{"compound": "rock-salt BaO", "space_group": "Fm-3m", "method": "DFT-PBE", "volume [Å³ per atom]": 21.9}
{"compound": "Hf1 O8 Si2 Sn1", "space_group": "No. 44", "method": "DFT-r2SCAN", "volume [Å³ per atom]": 10.1}
{"compound": "ordered Na0.25Li0.75H", "space_group": "No. 221", "method": "r2SCAN+D4", "volume [Å³ per atom]": 9.6}
{"compound": "CsCl-type IrGa", "space_group": "Pm-3m", "method": "DFT-PBE", "volume [Å³ per atom]": 14.3, "measured": "volume = 13.55 Å³/atom (diffraction)"}
{"compound": "SnHfO4", "space_group": "Cmmm", "method": "DFT-PBEsol", "volume [Å³ per atom]": 12.3}
{"compound": "Al6 As5 P1", "space_group": "No. 157", "method": "SevenNet-l3i5 (machine-learned potential)", "volume [Å³ per atom]": 23.0}
{"compound": "Al5 In1 N6", "space_group": "No. 8", "method": "MACE-MPA-0 (machine-learned potential)", "volume [Å³ per atom]": 11.5}
{"compound": "ordered Cd0.25Zn0.75S0.75Te0.25", "space_group": "No. 25", "method": "Stillinger-Weber (force field)", "volume [Å³ per atom]": 23.2}
{"compound": "ordered Si0.5Ge0.25Sn0.25", "space_group": "No. 156", "method": "MACE-MPA-0 (machine-learned potential)", "volume [Å³ per atom]": 24.5}
{"compound": "Ba3Ti2SnO9", "space_group": "Cmmm", "method": "DFT-PBE", "volume [Å³ per atom]": 13.6}
{"compound": "niobium oxide phosphate", "space_group": "No. 129", "method": "DFT-PBEsol", "volume [Å³ per atom]": 12.3, "measured": "NbPO5 (P4/n): volume = 11.97 Å³/atom (diffraction)"}
{"compound": "ordered Al0.5In0.5P", "space_group": "No. 115", "method": "PET-OMat-S (machine-learned potential)", "volume [Å³ per atom]": 23.4}
{"compound": "Al1 Ge1 Na3 Se1", "space_group": "No. 46", "method": "DFT-PBEsol", "volume [Å³ per atom]": 24.7}
{"compound": "alpha-beryllium dibromide", "method": "rev-vdW-DF2", "volume [Å³ per atom]": 26.0, "measured": "volume = 26.77 Å³/atom (diffraction)"}
{"compound": "Cs2 H1 I1", "space_group": "No. 127", "method": "DFT-PBE", "volume [Å³ per atom]": 44.6}
{"compound": "N2 V1 W1", "space_group": "No. 44", "method": "PET-OMAD-S (machine-learned potential)", "volume [Å³ per atom]": 9.3}
{"compound": "trigonal potassium fluorogermanate", "method": "DFT-PBEsol", "volume [Å³ per atom]": 14.1, "measured": "volume = 14.13 Å³/atom (diffraction)"}
{"compound": "ordered Na0.5Li0.5GaTe2", "space_group": "No. 82", "method": "PET-MAD-S 1.6 (machine-learned potential)", "volume [Å³ per atom]": 32.2}
{"compound": "B2 CoFe", "method": "MEAM (force field)", "volume [Å³ per atom]": 11.7, "measured": "volume = 11.66 Å³/atom (diffraction)"}
{"compound": "Si8Ge3C", "space_group": "Pm", "method": "GFN1-xTB (tight binding)", "volume [Å³ per atom]": 20.0}
{"compound": "LaYAl2O6", "space_group": "I-42m", "method": "DFT-PBEsol", "volume [Å³ per atom]": 10.4}
{"compound": "Co2 Ni1 Si6", "space_group": "No. 164", "method": "MACE-MPA-0 (machine-learned potential)", "volume [Å³ per atom]": 13.1}
{"compound": "Ti4CdAlC2", "space_group": "P-6m2", "method": "PET-OMat-S (machine-learned potential)", "volume [Å³ per atom]": 14.6}
{"compound": "zinc-blende GaAs", "space_group": "F-43m", "method": "PET-OMat-S+D3(BJ) (machine-learned potential)", "volume [Å³ per atom]": 23.0, "measured": "volume = 22.59 Å³/atom (diffraction)"}